Calculated properties

Q: What does PBEsol give for SrRa3O4 (space group Cmmm)?
A: The hole mass (harmonic mean over directions) is 0.847 m_e, the shear modulus (Hill average) is 36.14 GPa, the Young's modulus (Hill average) is 93.04 GPa, the Poisson's ratio (Hill average) is 0.287 and the longitudinal speed of sound in a polycrystal is 3.871 km/s.

In the lab, ZrCs2F6 (P-3m1) shows a volume of 19.81 Å³/atom (diffraction).
Task: estimate the r2SCAN result for ZrCs2F6 (space group P-3m1).
Answer: volume 19.5 Å³/atom

Q: What does EAM (force field) give for AgAu2Cu2 (space group C2/c) (-0.75% biaxial strain in the (001) plane)?
A: The volume is 15.0 Å³/atom.

Experiment gives MnB2 (P6/mmm) an ordered moment of 2.6 μB (for Mn, 77 K).
Task: estimate the r2SCAN result for MnB2 (space group P63/mmc).
Answer: density of states within about 0.4 eV of the Fermi level 0.394 states/eV per atom, spin polarisation near the Fermi level 26.31 % and largest spin moment on one atom 1.999 μB